Calculated properties

K2Si4O9 in P-1, -2.4% uniaxial strain along [100]
functional: PBEsol
mean atomic volume: 15.7 Å³ per atom
expt.: unstrained K2Si4O9 (P63/m): volume 12.00 Å³/atom (diffraction)

Ni4SiGe3 in Pm, +2% uniaxial strain along [001]
functional: AM05
mean density of states in a window of roughly ±0.2 eV centred on E_F: 0.317 states/eV per atom

CoCu in P-6m2
functional: PBE
E_f: 0.15 eV/atom

hcp Ni in P63/mmc, +0.8% uniaxial strain along [1-100]
functional: PBEsol
magnetization M: 0.64 μB per atom
expt.: unstrained Ni (fcc, Fm-3m): saturation moment per atom 0.62 μB

CuBiOTe in P4/nmm
functional: MACE-MPA-0 (machine-learned potential)
mean atomic volume: 20.0 Å³ per atom

V2CN in P4/mmm, on the lattice of Ti2CN
functional: PBE
mean density of states in a window of roughly ±0.2 eV centred on E_F: 0.806 states/eV per atom
avg. Fermi velocity v_F: 3.896 10⁵ m/s
degree of spin polarisation around E_F: 3.13 %
highest spin magnetic moment among all atomic sites: 0.149 μB

SbFeO3 in R3c
functional: HSE03
magnetization M: 0.00 μB per atom

InAlO3 in C2/m
functional: PBEsol
m_e*: 0.24 m₀

In6WO12 in R-3
functional: PBEsol
theoretical lowest direct bandgap: 2.088 eV

NbSe2, sheet, +2% uniaxial strain along a shortest lattice vector
functional: WC
mean density of states in a window of roughly ±0.2 eV centred on E_F: 0.691 states/eV per atom

MgZnO2 in Pmn2_1, -0.8% uniaxial strain along [001]
functional: PBE
mean atomic volume: 12.2 Å³ per atom

TlInBi2 in P4/mmm
functional: MACE-MPA-0 (machine-learned potential)
C11: 24.49 GPa
C12: 32.39 GPa
C13: 22.78 GPa
C33: 38.66 GPa
C44: 4.79 GPa

PbCuTiO4 in I4mm
functional: SevenNet-0 (machine-learned potential)
mean atomic volume: 13.3 Å³ per atom

Ti2W5 in Fmmm, +1.5% uniaxial strain along [001], other dimensions held
functional: EAM (force field)
elastic strain energy: 4.163 meV per atom
axial stress under uniaxial loading (tensile positive): 5.357 GPa

Mg3ZnS3Se in Pmm2, -3% biaxial strain in the (001) plane, other dimensions held
functional: PBEsol
remark: doubtful
reciprocal of the direction-averaged inverse hole effective mass: 0.844 m₀

Sr2NiTeO6 in I4/m, +0.5% uniaxial strain along [001]
functional: PBE
remark: not the ground state
highest spin magnetic moment among all atomic sites: 1.550 μB
elastic strain energy: 0.152 meV per atom
axial stress under uniaxial loading (tensile positive): 0.628 GPa